First-principles data

According to r2SCANh, double perovskite barium nickel tungstate has a lattice parameter along the a axis of 8.058 Å. Experimentally, it has a = 8.06 Å (powder, diffraction).
According to HSE06+D3, BST 50/50 (Fm$\bar{3}$m) has a calculated VBM–CBM gap of 3.4 eV. In the lab, Ba0.5Sr0.5TiO3 (alloy, Pm-3m) shows an optical gap of 3.05 eV (film, spin-coated at 5500 rpm on Si(100), annealed 850 C, reflectance Tauc plot).
According to HSEsol, chalcopyrite zinc silicon diarsenide has a lattice parameter along the a axis of 5.576 Å and a cell length c of 10.851 Å. Experimentally, it has a = 5.61, c = 10.88 Å.
At the GGA-PBE level, pyrite-type osmium ditelluride shows a lattice parameter along the a axis of 6.472 Å. As measured, it has a = 6.382 Å (pyrite type).
According to r2SCAN+rVV10, CdI2-type vanadous chloride (P$\bar{3}$m1) has a calculated VBM–CBM gap of 2.5 eV.
According to r2SCAN+D4, AlTi4N3 (P63/mmc) has a mean atomic volume of 11 Å^3/atom. Experimentally, it has a volume of 11.33 Å³/atom (diffraction).
According to HSE, rubidium metaborate (R$\bar{3}$c) has a lattice parameter along the a axis of 13.192 Å and a cell length c of 7.941 Å. Experimentally, it has a = 13.157, c = 7.743 Å (293 K, diffraction).
According to GGA-PBE, strontium tetraborate (Pmn2$_{1}$) has a unit cell dimension b of 4.469 Å and a cell length c of 4.278 Å. Experimentally, it has a = 10.706, b = 4.431, c = 4.237 Å (diffraction, on the paper's own axes).
At the vdW-DF3-opt2 level, YbTe (Fm-3m) shows a mean atomic volume of 30 Å^3/atom. Experiment gives it a volume of 32.25 Å³/atom (diffraction).
At the PBE+U level, Ba1 O11 V6 (P6$_{3}$/mmc) shows a mean atomic volume of 11 Å^3/atom.
According to vdW-DF3-opt2, trinickel disulphide (R32) has a Ni spin moment of 0.00 μ_B.
At the rev-vdW-DF2 level, tetragonal thallium monoselenide shows an E$_{form}$ of -0.3 eV/atom. As measured, it has a formation enthalpy of -0.316 eV/atom (α, 298.15 K, electrochemical cell).